Calculated properties

* LiNiP2O7 [C2]: r²SCAN+rVV10 net spin moment 0.09 Bohr magnetons per atom
* Ba2TiNbO6 [P4/mmm]: MACE-MPA-0 (machine-learned potential) shear modulus (VRH average) 87.56 GPa, Young's modulus (Voigt–Reuss–Hill average) 221.7 GPa, elastic stiffness constant C11 285.7 GPa, elastic stiffness constant C12 96.83 GPa, elastic stiffness constant C13 98.69 GPa, elastic stiffness constant C33 263.1 GPa
* D022-TiGa3 [I4/mmm], -1% uniaxial strain along [110]: DFT-PBE cell volume per atom 15.8 A^3/atom [measured: unstrained TiGa3 (I4/mmm): volume = 15.67 Å³/atom (diffraction)]
* ordered Cd0.25Zn0.75S0.25Te0.75 [Pmm2]: PET-MAD-S 1.6 (machine-learned potential) cell volume per atom 27.5 A^3/atom
* C2 Fe1 Li1 O6 [R32]: DFT-PBE cell volume per atom 10.1 A^3/atom
* CuGaSe2 [P63/mmc], -3% biaxial strain in the (0001) plane: MACE-MPA-0 (machine-learned potential) cell volume per atom 22.3 A^3/atom [measured: unstrained CuGaSe2 (I-42d): volume = 21.76 Å³/atom (293 K, diffraction)]
* Mo1 Nb1 W1 [Fmm2], +3.6% biaxial strain in the (001) plane: PET-OMat-S (machine-learned potential) cell volume per atom 17.3 A^3/atom
* Ga1 In1 O4 Zn1 [R3m], +0.5% uniaxial strain along [11-20]: DFT-PBE unit-cell parameter c 26.11 Å, mass density 6.104 g cm⁻³, nearest-neighbor distance averaged over all atoms 2.011 Å, smallest first-neighbour distance of indium 2.215 Å, d_max from In to its first coordination shell 2.226 Å, ⟨ε⊥⟩ -0.171 % [measured: Ga1 In1 O4 Zn1 (R-3m): density = 6.1 g/cm³ (single crystal, epitaxial film, X-ray reflectivity)]
* C2 Si1 Ti1 [P63mc]: DFT-HSE06 computed band-gap energy 2.01 eV
* Li2TaNbO6 [R3], R3 order with 23% unlike pairs: DFT-r2SCAN (remark: doubtful: it includes the strain energy of another functional's geometry) E_form -2.75 eV/atom
* W5Ge3 [P63/mcm], +1.5% biaxial strain in the (0001) plane: DFT-PBEsol DOS within ~0.4 eV of EF 0.715 states/eV per atom, strain energy per atom 10.21 meV/atom, average in-plane normal stress (+ tensile, − compressive) 6.739 GPa
* beta-MoSi2 [P6222]: DFT-PBEsol shear modulus (VRH average) 159.0 GPa, Young's modulus (Voigt–Reuss–Hill average) 385.0 GPa, elastic stiffness constant C11 435.5 GPa, elastic stiffness constant C12 80.56 GPa, elastic stiffness constant C13 130.8 GPa, elastic stiffness constant C33 442.2 GPa [measured: MoSi2 (I4/mmm): Young's modulus = 440 GPa (at room temperature); MoSi2 (tetragonal, I4/mmm): shear modulus = 166.5 GPa (sample density 6.041 g/cm3, about 97% dense)]